Computed values

GGA-PBE run on ordered W0.5Mo0.5N (space group P6_3/mmc), (0001) biaxial strain, ε = -0.75% finished: computed band gap = 0.00 eV
HSE06@PBE run on InS (space group R3m) finished: computed band gap = 1.34 eV; vs experiment: InS (Pnnm): band gap 1.9 eV (single crystal, 300 K, optical measurements)